{"formula": "graphite (C)", "sg": "P6₃/mmc", "case": "+0.5% (0001) biaxial strain", "xc": "rev-vdW-DF2", "lattice parameter a [Å]": 2.478, "cell parameter along the c axis [Å]": 6.646, "crystal density [g/cm^3]": 2.258, "⟨dNN⟩ [Å]": 1.431, "shortest center-to-vertex distance in the C coordination polyhedron [Å]": 1.431, "d_max from C to its first coordination shell [Å]": 1.431, "observed": "unstrained C (graphite 2H, P63/mmc): a = 2.46, c = 6.7 Å; unstrained C (graphite, P63/mmc): density = 2.26 g/cm³ (298 K)"}
{"formula": "TaNbP₂", "sg": "Imm2", "case": "+2% (001) biaxial strain", "xc": "PBE", "lattice parameter a [Å]": 3.398, "lattice parameter b [Å]": 3.413, "cell parameter along the c axis [Å]": 11.22, "crystal density [g/cm^3]": 8.569, "⟨dNN⟩ [Å]": 2.546, "shortest center-to-vertex distance in the Ta coordination polyhedron [Å]": 2.546}
{"formula": "cinnabar (HgS)", "xc": "rev-vdW-DF2", "lattice parameter a [Å]": 4.186, "cell parameter along the c axis [Å]": 9.546, "crystal density [g/cm^3]": 7.999, "⟨dNN⟩ [Å]": 2.421, "observed": "a = 4.149, c = 9.495 Å (cinnabar, 298 K, X-ray diffraction), density = 8.19 g/cm³ (cinnabar)"}
{"formula": "B2 MgAu", "sg": "Pm-3m", "case": "at 12 GPa", "xc": "PBEsol", "lattice parameter a [Å]": 3.149, "crystal density [g/cm^3]": 11.76, "⟨dNN⟩ [Å]": 2.727, "shortest center-to-vertex distance in the Mg coordination polyhedron [Å]": 2.727, "d_max from Mg to its first coordination shell [Å]": 2.727, "relative change in volume ΔV/V0 [%]": -9.561, "observed": "MgAu (CsCl type, Pm-3m) at ambient pressure: a = 3.259 Å"}
{"formula": "Li₂TaNbO₆", "sg": "R3̄", "xc": "PBEsol", "lattice parameter a [Å]": 5.166, "cell parameter along the c axis [Å]": 13.73, "crystal density [g/cm^3]": 6.025, "⟨dNN⟩ [Å]": 1.982, "shortest center-to-vertex distance in the O coordination polyhedron [Å]": 1.979, "d_max from O to its first coordination shell [Å]": 1.992}
{"formula": "CaMgHfGe2", "sg": "Cmmm", "case": "+2% biaxial strain in the (001) plane", "xc": "PBEsol", "lattice parameter a [Å]": 9.981, "lattice parameter b [Å]": 10.49, "cell parameter along the c axis [Å]": 3.959, "crystal density [g/cm^3]": 6.217, "⟨dNN⟩ [Å]": 2.739, "shortest center-to-vertex distance in the Ca coordination polyhedron [Å]": 2.923}
{"formula": "SnSi₃O₈", "sg": "C2", "xc": "LDA", "lattice parameter a [Å]": 7.006, "lattice parameter b [Å]": 6.949, "cell parameter along the c axis [Å]": 7.077, "crystal density [g/cm^3]": 3.190, "⟨dNN⟩ [Å]": 1.645, "lattice parameter β (conventional cell) [°]": 90.18}
{"formula": "YFe₁₀Si₂", "sg": "Immm", "xc": "PBE", "lattice parameter a [Å]": 4.732, "lattice parameter b [Å]": 8.300, "cell parameter along the c axis [Å]": 8.346}
{"formula": "V₂Nb₃Ta₂C₇", "sg": "R3m", "xc": "r2SCAN", "lattice parameter a [Å]": 3.117, "cell parameter along the c axis [Å]": 52.89, "crystal density [g/cm^3]": 9.254, "⟨dNN⟩ [Å]": 2.179, "shortest center-to-vertex distance in the Nb coordination polyhedron [Å]": 2.207, "d_max from Nb to its first coordination shell [Å]": 2.248}
{"formula": "ZnSe", "sg": "P4/nmm", "case": "-1.5% (001) biaxial strain", "xc": "PBE+D3(BJ)", "lattice parameter a [Å]": 4.011, "cell parameter along the c axis [Å]": 5.312, "crystal density [g/cm^3]": 5.609, "⟨dNN⟩ [Å]": 2.511, "shortest center-to-vertex distance in the Zn coordination polyhedron [Å]": 2.511, "d_max from Zn to its first coordination shell [Å]": 2.511, "observed": "unstrained ZnSe (F-43m): density = 5.27 g/cm³ (300 K)"}
{"formula": "GeSi7", "sg": "Amm2", "case": "+0.5% biaxial strain in the (100) plane", "xc": "PBEsol", "lattice parameter a [Å]": 3.861, "lattice parameter b [Å]": 7.775, "cell parameter along the c axis [Å]": 10.98, "crystal density [g/cm^3]": 2.713, "⟨dNN⟩ [Å]": 2.366, "shortest center-to-vertex distance in the Si coordination polyhedron [Å]": 2.358}
{"formula": "PdBrCl", "sg": "Cc", "xc": "rev-vdW-DF2", "lattice parameter a [Å]": 12.37, "lattice parameter b [Å]": 3.861, "cell parameter along the c axis [Å]": 6.465, "crystal density [g/cm^3]": 4.874, "⟨dNN⟩ [Å]": 2.373, "lattice parameter β (conventional cell) [°]": 101.9}
{"formula": "Fe₅Ag₅C₂", "sg": "F4̄3m", "xc": "PBE", "lattice parameter a [Å]": 10.84}
{"formula": "Li2Ni3AlO6", "sg": "C2", "xc": "PBE+U", "lattice parameter a [Å]": 5.070, "lattice parameter b [Å]": 8.695, "cell parameter along the c axis [Å]": 9.701, "lattice parameter β (conventional cell) [°]": 99.60}
{"formula": "W₃Mo₂N₅", "sg": "Cm", "case": "-0.5% (100) biaxial strain", "xc": "r2SCAN", "lattice parameter a [Å]": 7.596, "lattice parameter b [Å]": 2.845, "cell parameter along the c axis [Å]": 9.908, "crystal density [g/cm^3]": 13.37, "⟨dNN⟩ [Å]": 2.141, "shortest center-to-vertex distance in the N coordination polyhedron [Å]": 2.122}
{"formula": "monoclinic HfO2", "sg": "P21/c", "case": "+3% biaxial strain in the (001) plane", "xc": "PBEsol", "lattice parameter a [Å]": 5.252, "lattice parameter b [Å]": 5.330, "cell parameter along the c axis [Å]": 5.154, "crystal density [g/cm^3]": 9.863, "⟨dNN⟩ [Å]": 2.112, "shortest center-to-vertex distance in the Hf coordination polyhedron [Å]": 2.082, "observed": "HfO2 (P21/c): a = 5.116, b = 5.172, c = 5.295 Å (on the paper's own axes); unstrained HfO2 (monoclinic, baddeleyite type, P21/c): density = 10.108 g/cm³ (298 K, X-ray density)"}